First-principles data

With GGA-PBEsol, we obtain for silica (P6$_3$22, No. 182) (ε_[0001] = -1.6%, uniaxial) a calculated smallest direct gap of 5.537 eV. Experiment gives unstrained SiO2 (P42/mnm) an optical gap of 8.75 eV (single crystal, 290 K, optical absorption threshold). Calculations on copper(I) azide (I4$_1$/amd, No. 141) (2 GPa) with DSH yield a calculated smallest direct gap of 2.483 eV. When CuN3 (I41/a) at ambient pressure is measured, the band gap is 4.17 eV. With HSE, we obtain for Rb2MgCdF6 (Fm-3m) (+1% biaxial strain in the (001) plane) a calculated smallest direct gap of 7.176 eV, an energy relative to the unstrained cell of 0.980 meV/atom and a mean in-plane stress, positive in tension of 1.261 GPa. With HSE, we obtain for FGeSr (R$\bar{3}$m, No. 166) a calculated smallest direct gap of 1.113 eV.